DFT results

## cinnabar-type mercury telluride
DFT-PBE results
remark: doubtful
mean electronic relative permittivity: 14.64
long-wavelength refractive index (mean over directions): 3.826
lab value: HgTe (F-43m): refractive index 3.7; HgTe (phase not stated): electronic permittivity 14 (1.4e+18 carriers per cm³, 296 K, n-type, background value at plasma edge, in 22.4 kG field, infrared magnetoplasma reflection)

## In2SeS in P-6m2, -1% uniaxial strain along [11-20]
PBE+D3(BJ) results
remark: doubtful: the differences between the cells may be largely numerical noise or rounding
mean electron effective mass: 0.11 m_e

## niobium digermanide in I4/mmm, no. 139
DFT-PBE results
lowest optical phonon at the zone centre (negative if imaginary): 154.1 cm⁻¹

## Ru3Se4, sheet
PW91 results
work function: 4.27 eV

## wurtzite GaP in P63mc, +2.4% uniaxial strain along [11-20], other dimensions held
GW (G0W0@LDA) results
calculated band gap: 1.82 eV
lab value: GaP (P63mc): band gap 2.19 eV (nanostructure, film, 10 K, photoluminescence excitation)

## WNbS2Te2 in P-6m2, no. 187, -3.6% biaxial strain in the (0001) plane
DFT (LDA) results
density of states within about 0.2 eV of the Fermi level: 0.553 states/eV per atom

## CrCsP2Se7 in C2, no. 5, -0.5% uniaxial strain along [100]
PBE0 results
calculated band gap: 2.88 eV

## AuTe2I in Pmma, no. 51
PW91 results
remark: doubtful: it includes the strain energy of another functional's geometry
formation energy: -0.15 eV/atom